Crystal & Symmetry & Case & Functional & Remark & Result & measured \\
\hline
MgCu2SiTe4 & I-42m & - & DFT (LDA) & - & computed band-gap energy 0.62 eV & - \\
SrTaB4 & P6/mmm & - & MACE-MPA-0 (machine-learned potential) & - & single-crystal elastic constant C44 151.6 GPa; VRH Poisson's ratio 0.172; polycrystalline P-wave velocity 6.937 km s⁻¹; shear sound speed (polycrystalline) 4.368 km s⁻¹; θD^el 649.5 K & - \\
MgTiO3 (magnesium metatitanate) & I4/m & - & SevenNet-0 (machine-learned potential) & without LO-TO splitting & maximum zone-center phonon frequency (no LO-TO splitting) 830 cm⁻¹ & MgTiO3 (R-3): highest zone-centre phonon 714 cm⁻¹ (powder, 293 K, Raman spectroscopy) \\
Co2Mg3Y2 & C2/m & biaxial ε∥ = +1.5%, (010) plane & PBEsol+DMFT & - & largest screened d-shell local moment in the paramagnetic phase 0.247 μ_B; largest equal-time local magnetic moment of any d shell 1.421 μ_B; QP mass enhancement 1.295 & - \\
Cd2MgTe6Zn3 & Pmm2 & - & SCAN+rVV10 & - & computed direct gap Eg,dir 1.343 eV & - \\
AlInVZr & P4mm & - & DFT (r2SCAN) & - & mass density 6.540 g/cm3; nearest-neighbor distance averaged over all atoms 2.824 Å; length of lattice vector a 2.945 Å; lattice parameter c 8.311 Å; mean distance between the vanadium site and the 12 closest atoms 2.863 Å & - \\
NbSnTe4 & - & atomically thin sheet & DFT (PBEsol) & - & formation enthalpy -0.12 eV atom⁻¹ & - \\
Al2GaHf3Ir2Pd & Amm2 & - & PET-MAD-S 1.6 (machine-learned potential) & without LO-TO splitting & maximum zone-center phonon frequency (no LO-TO splitting) 329 cm⁻¹ & - \\
AgAuCu3In & P-3m1 & P-3m1 order with 100% unlike pairs & hybrid DFT (HSE06) & - & density of states within about 0.4 eV of the Fermi energy 0.244 states/eV per atom & - \\
Ga2O2Sn5Zr & Amm2 & - & TM & doubtful: it includes the strain energy of another functional's geometry & formation enthalpy -0.61 eV atom⁻¹ & - \\
Co6Ge6Hf & P6/mmm & - & PET-OMat-S (machine-learned potential) & - & formation enthalpy -0.31 eV atom⁻¹ & - \\
InAl2As3 & Imm2 & - & SevenNet-0+D3(BJ) (machine-learned potential) & - & VRH shear modulus G 24.66 GPa; E_VRH 65.44 GPa; VRH Poisson's ratio 0.327; empirically estimated Vickers hardness 3.724 GPa; polycrystalline P-wave velocity 4.641 km s⁻¹; shear sound speed (polycrystalline) 2.354 km s⁻¹ & - \\
cubic tin(II) telluride & - & +0.5% [111] uniaxial strain & DFT (r2SCAN) & - & median energy of optical transitions 1.440 eV; E_strained − E_unstrained 0.118 meV atom⁻¹; uniaxial stress σ (positive in tension) 0.244 GPa & - \\
B2CoFe2 & Immm & - & DFT (PBEsol) & - & length of lattice vector a 3.009 Å; cell length b 4.339 Å; lattice parameter c 6.394 Å; mass density 7.646 g/cm3; nearest-neighbor distance averaged over all atoms 1.958 Å; shortest center-to-vertex distance in the Fe coordination polyhedron 2.148 Å & - \\
Ca3FeRuS8 & R3m & - & PBEsol+DMFT & - & largest screened d-shell local moment in the paramagnetic phase 3.348 μ_B; largest equal-time local magnetic moment of any d shell 3.558 μ_B & - \\
Ir2Rh2Sc3Zr & P4mm & - & DFT (PBEsol) & - & density of states within about 0.2 eV of the Fermi energy 0.466 states/eV per atom & - \\
FeIr2NiTa2Zn2 & P-4m2 & - & DFT (r2SCAN) & doubtful: it relaxed to a cell whose proportions differ from the given one's by over 8% & formation enthalpy -0.35 eV atom⁻¹ & - \\
MoNbAs3 & C2/m & - & PBEsol+DMFT & - & largest screened d-shell local moment in the paramagnetic phase 0.135 μ_B; largest equal-time local magnetic moment of any d shell 1.767 μ_B; QP mass enhancement 1.115 & - \\
rock-salt CaO & Fm-3m & - & GW (G₀W₀@HSE06) & - & computed direct gap Eg,dir 7.121 eV & smallest direct gap 7.08 eV (assigned to Γ though others put the least direct gap at X, at an unstated temperature) \\
C2InMgSc4 & P-6m2 & - & PET-OMat-S (machine-learned potential) & - & single-crystal elastic constant C44 17.63 GPa; VRH Poisson's ratio 0.277; polycrystalline P-wave velocity 5.415 km s⁻¹; shear sound speed (polycrystalline) 3.007 km s⁻¹; θD^el 372.6 K & - \\
Co4MoNb5Ni2 & Imm2 & - & DFT (r2SCAN) & - & computed band-gap energy 0.00 eV & - \\
SeTe & C2/m & - & rev-vdW-DF2 & - & cell volume per atom 30.0 Å^3/atom & - \\
Ta2WTe3S3 & Cm & - & rev-vdW-DF2 & - & density of states within about 0.2 eV of the Fermi energy 0.300 states/eV per atom & - \\
Ag2BaGeS3Se & P2_1 & biaxial ε∥ = -2%, (100) plane & PET-OMat-S (machine-learned potential) & - & E_strained − E_unstrained 3.454 meV atom⁻¹; direction-averaged in-plane stress σip (positive for tension) -1.091 GPa & - \\